First-principles data

InTe [P63/mmc] (-1.2% biaxial strain in the (0001) plane) was studied in PBE+D3(BJ), where its unit-cell edge length a equals 4.258 Å and its c-axis length equals 17.79 Å.
Within r2SCAN, ordered Cs0.75K0.25TlO [P1] is found to have a calculated density of 6.584 g/cm3, an average distance from each atom to its closest neighbor of 2.518 Å, a unit-cell edge length a of 7.336 Å, a b-axis lattice constant of 7.488 Å, a c-axis length of 7.517 Å and an average distance from K to its 3 nearest neighbors of 2.716 Å.
Within GFN1-xTB (tight binding), the B_{Si} defect (site 1 of 3) in CSi3 [Imm2] (doped with 8.33% boron) is found to have a density of states within about 0.4 eV of the Fermi energy of 0.134 states/eV per atom.
Mo2O8Zr [P-3m1] was studied in PET-OMAD-S+D3(BJ) (machine-learned potential), where its volume equals 16 Å3/atom. As measured, Mo2O8Zr (C2/c) has a volume of 13.00 Å³/atom (diffraction).
Sb substituting for Sn in TiSnO4 [I-4m2] (1 in 5) was studied in LDA (remark: doubtful), where its doped-site bond distance d_avg, averaged over the 6 nearest neighbours equals 1.980 Å.
Within r2SCAN, the V_{Mg}^{×} defect (next to 4 Te) in ordered Mg0.4Hg0.6S0.2Te0.8 [Cm] (30-site supercell) (remark: doubtful) is found to have a net spin magnetization integrated over the cell of 0.500 μB and a highest spin magnetic moment among all atomic sites of 0.061 μB.
The Bi_{Sn} defect in ordered Sn0.5Si0.5O2 [Cmmm] (1 in every 8 substituted) was studied in PBE0+D3(BJ), where its calculated E_gap (HOMO-LUMO) equals 1.406 eV and its highest spin magnetic moment among all atomic sites equals 0.147 μB.
A neutral Mg-on-Mn antisite (site 2 of 2) in MgMn4O8 [R-3m] (26-atom cell) was studied in PBEsol, where its net spin magnetization integrated over the cell equals 19 μB and its highest spin magnetic moment among all atomic sites equals 2.390 μB.
The Sb_{Sn} defect in ordered Sn0.2Si0.8C [I-4m2] (1 in every 5 substituted) was studied in PBE, where its unit-cell edge length a equals 3.187 Å, its c-axis length equals 22.68 Å, its doped-site bond distance d_avg, averaged over the 4 nearest neighbours equals 2.109 Å and its per-atom volume change ΔV/V_0 equals -0.125 %.
Within PBEsol+D3(BJ), cubic AlP (110) (9.7 Å slab) (remark: doubtful: it includes the strain energy of another functional's geometry) is found to have a surface energy γ of 1.3 J/m².
MoN2Ti (10-10) [P-3m1] (9.8 Å slab) was studied in AM05 (remark: doubtful: it includes the strain energy of another functional's geometry), where its surface energy γ equals 2.3 J/m².
Within SevenNet-0+D3(BJ) (machine-learned potential), ordered Hf0.5Zr0.5O2 [P21] is found to have an E_form of -3.6 eV per atom.
Within HSE06@PBE, AsGa3P2 (010) [Imm2] (5.9 Å slab) is found to have an EA of 4.7 eV.
Within HSE06@PBE, Cd3S2Se (110) [Cmc21] (18.8 Å slab) is found to have an IP of 6.5 eV.
Within PBEsol, rutile HfO2 is found to have a calculated width of the largest electronic gap close to E_F of 3.784 eV and a calculated E_gap (HOMO-LUMO) of 3.784 eV. In experiments on HfO2 (phase not stated), the band gap is 5.68 eV (approximate value).
Within PBE, phenacite-type Ge3N4 (0001) (7.8 Å slab) is found to have an EA of 5.2 eV.
S2Sb2Se [Pnma] was studied in MACE-MPA-0+D3(BJ) (machine-learned potential), where its bulk modulus equals 30 GPa.
Within HSE06@PBE, a 2D form of Br2Pb [Cmce] (2L) is found to have an IP of 7.5 eV.
wurtzite MgO (11-20) [P63mc] (16.5 Å slab) was studied in PBEsol, where its EA equals 2.5 eV. Experiment gives MgO (Fm-3m) an electron affinity of 1 eV.
The V_{In}^{×} defect in ordered In0.5Ga0.5N [P-4m2] (32-atom supercell, elemental reference states) was studied in PBE, where its formation energy equals 5.4 eV.
Within PBEsol, the Mg_{Sc} defect in O3-NaO2Sc [R-3m] (1 in every 7 substituted) (remark: doubtful: the moment doesn't fit the electron count, so bands are partly filled on this k-mesh) is found to have a net spin magnetization integrated over the cell of 0.542 μB and a highest spin magnetic moment among all atomic sites of 0.029 μB.
ordered Zn0.25Cd0.75S0.25Se0.25Te0.5 [Pmm2] was studied in Stillinger-Weber (force field), where its volume equals 29 Å3/atom.
A (001)-oriented film of Cu4Ni (film thickness ~11 Å, {311}-oriented with respect to the parent cubic axes, Fe in place of the outermost Cu) was studied in WC, where its density of states within about 0.2 eV of the Fermi energy equals 0.734 states/eV per atom, its DOS spin polarization near E_F equals -49.58 % and its highest spin magnetic moment among all atomic sites equals 2.839 μB.
Within HSE06@PBE, ordered Ga0.5Al0.5N (100) [Pmn21] (6.3 Å slab) is found to have a calculated band gap E_g of 3.4 eV.